Computed values

DFT (r2SCAN) gives AgNbS3 (space group R-3) (ordered, space group R3, 38% unlike pairs) a formation enthalpy of -0.72 eV per atom.
DFT (PBE) gives O5TeZr (space group Amm2) (remark: doubtful: it includes the strain energy of another functional's geometry) a formation enthalpy of -1.81 eV per atom.
PET-OMat-S (machine-learned potential) gives Cl3Na2P3Ta2 (space group Amm2) a formation enthalpy of -0.60 eV per atom.
Experiment gives KIO3 (P1) a formation enthalpy of -508.4 kJ/mol (298 K). PBEsol+D3(BJ) predicts that rhombohedral KIO3 (space group R3m) (started as R3m) has a formation enthalpy of -1.06 eV per atom.
DFT (PBEsol) gives a 2D sheet of ordered Sn0.5Ge0.5Se2 a formation enthalpy of -0.22 eV per atom.
vdW-DF-C09 predicts that Ni3SbSn3 (space group Cm) has a formation enthalpy of -0.18 eV per atom.
RPBE predicts that Cs2S6TaV (space group Fm-3m) has a formation enthalpy of -0.66 eV per atom.
DFT-LDA predicts that BiO6Pb2Sc (space group Fm-3m) has a formation enthalpy of -1.92 eV per atom.
DFT (PBEsol) predicts that BaSrTi2O6 (space group R3m) has a formation enthalpy of -3.24 eV per atom.
MACE-MPA-0 (machine-learned potential) predicts that Ag2Ga2SSe3 (space group P3m1) (remark: doubtful: it includes the strain energy of another functional's geometry) has a formation enthalpy of -0.11 eV per atom.
rev-vdW-DF2 gives AlN2P (space group Pmma) a formation enthalpy of -0.22 eV per atom.
DFT (r2SCAN) gives Ca2Sb (space group I4/mmm) (remark: doubtful: it includes the strain energy of another functional's geometry) a formation enthalpy of -1.04 eV per atom.
rev-vdW-DF2 predicts that CdSnTe2 (space group P4mm) has a formation enthalpy of -0.05 eV per atom.
DFT-LDA gives C5Si3Ti2 (space group R3m) (remark: doubtful: it includes the strain energy of another functional's geometry) a formation enthalpy of 0.32 eV per atom.
DFT (PBEsol) predicts that Br6Cs2GePb (space group Fm-3m) has a formation enthalpy of -1.33 eV per atom.
DFT (PBEsol) predicts that AgCo (space group R-3m) has a formation enthalpy of 0.48 eV per atom.
MACE-MPA-0 (machine-learned potential) gives CuSbTe2 (space group R-3m) a formation enthalpy of -0.03 eV per atom.
Experimentally, AlO3Y (perovskite, Pnma) has a formation enthalpy of -1813.4 kJ/mol (298 K). DFT (PBEsol) gives AlO3Y (space group R-3c) a formation enthalpy of -3.40 eV per atom.
DFT (PBEsol) gives GeHfO4 (space group P-4m2) (remark: doubtful: it includes the strain energy of another functional's geometry) a formation enthalpy of -2.56 eV per atom.
DFT (PBEsol) predicts that ordered HfSi0.5Ge0.5 (space group Pmmm) has a formation enthalpy of -0.53 eV per atom.
DFT (PBEsol) gives HgBe4SSe4 (space group Imm2) a formation enthalpy of -0.67 eV per atom.
DFT (r2SCAN) predicts that Cd3InO6Sc (space group R3m) (remark: doubtful: it includes the strain energy of another functional's geometry) has a formation enthalpy of -1.87 eV per atom.
LAK predicts that ordered Nb0.25Ta0.75O2 (space group Immm) (remark: doubtful: it includes the strain energy of another functional's geometry) has a formation enthalpy of -2.88 eV per atom.
DFT-LDA gives K2O6SbTa (space group P4/mmm) (remark: doubtful: it includes the strain energy of another functional's geometry) a formation enthalpy of -2.45 eV per atom.
DFT (PBEsol) predicts that In6PAs5 (space group P3m1) has a formation enthalpy of -0.19 eV per atom.
DFT (PBEsol) predicts that Pb6SeS2Te3 (space group P31m) has a formation enthalpy of -0.27 eV per atom.
When GeSb2Te4 (R-3m) is measured, the formation enthalpy is -79.14 kJ/mol (layered tetradymite-like, 298 K, silver-saturated, extrapolated from 455-505 K, EMF of galvanic cells). DFT-LDA gives hexagonal GeSb2Te4 (space group R-3m) a formation enthalpy of 0.00 eV per atom.
DFT (PBEsol) predicts that ordered PdGe0.5Si0.5 (space group C222) has a formation enthalpy of -0.30 eV per atom.
DFT (PBEsol) gives Ta3AlC (space group Pm-3m) a formation enthalpy of -0.14 eV per atom.
When ZnSe (F-43m) is measured, the formation enthalpy is -160 kJ/mol (298 K, thermochemical tables). rSCAN gives wurtzite ZnSe (space group P63mc) (remark: doubtful: it includes the strain energy of another functional's geometry) a formation enthalpy of -0.84 eV per atom.
PET-MAD-S 1.6 (machine-learned potential) predicts that Pd3TeSe5 (space group P31m) has a formation enthalpy of -0.32 eV per atom.
DFT-LDA gives ordered Hf0.25Zr0.75Si (space group Pm) a formation enthalpy of -1.01 eV per atom.